Simulation summary

[r2SCAN meta-GGA] YRu2GeSi (space group I4mm, no. 107): formation energy = -0.9 eV per atom
[HSE06 hybrid DFT] Sc2Ge2O7 (space group C2/m), at 9 GPa: volume = 12 Å³ per atom
[SevenNet-0 (machine-learned potential)] V2NbCu3 (space group P4/mmm, no. 123): formation energy = 0.1 eV per atom
[HSE06 hybrid DFT] PbV2O6 (lead(II) metavanadate) (space group P-31m, no. 162): calculated band gap = 1.1 eV [experiment: PbV2O6 (Pnma): band gap = 2.6 eV]
[HSE06 hybrid DFT] AgGaSO (space group P1), P1 order with 60% unlike pairs (remark: doubtful: a label or description may not fit the structure that was computed): median energy of the optical transitions = 7.450 eV
[HSE06 hybrid DFT] NbV2CrN4 (space group Cmmm): net magnetic moment = 0.7 μB per atom
[MS2] Mg2Ni3Si (space group R-3m, no. 166), -2% [0001] uniaxial strain: calculated band gap = 0.0 eV
[DFT (PBEsol)] BaSr4Y4 (space group I4/mmm, no. 139): lowest optical phonon at the zone centre (negative if imaginary) = 59.96 cm⁻¹
[rev-vdW-DF2] HfH2S2 (space group C2/m, no. 12) (remark: doubtful): mean electron effective mass = 0.57 electron masses
[SevenNet-0 (machine-learned potential)] BaTi2SnO6 (space group P4/mmm, no. 123): lowest optical phonon at the zone centre (negative if imaginary) = -212.5 cm⁻¹
[HSE06+BSE] SeO2 (selenium(IV) oxide) (space group P212121, no. 19), [100]–[001] shear strain: +3.6%: binding energy of the lowest direct exciton = 1.016 eV, energy of the lowest bright exciton = 3.840 eV, refractive index at 589 nm with excitons = 2.177 [experiment: unstrained SeO2 (P42/mbc): refractive index = 1.76 (at 589 nm)]
[HISS] ZrTa2SiC4 (space group P3m1, no. 156): calculated band gap = 0.0 eV
[PET-MAD-S 1.6 (machine-learned potential)] KTlCl4 (space group I41/a, no. 88): volume = 31 Å³ per atom [experiment: volume = 30.33 Å³/atom (diffraction)]
[r2SCAN meta-GGA] TiNiSi-type MnCoSi: longest distance from Si to its first shell of neighbours = 2.563 Å
[PBE+U] GdFe9Ga4B (space group I4/mcm, no. 140): formation energy = -0.2 eV per atom
[AM05] Pu4LuCo3 (space group I4/mcm, no. 140) (remark: doubtful): net magnetic moment = 2.5 μB per atom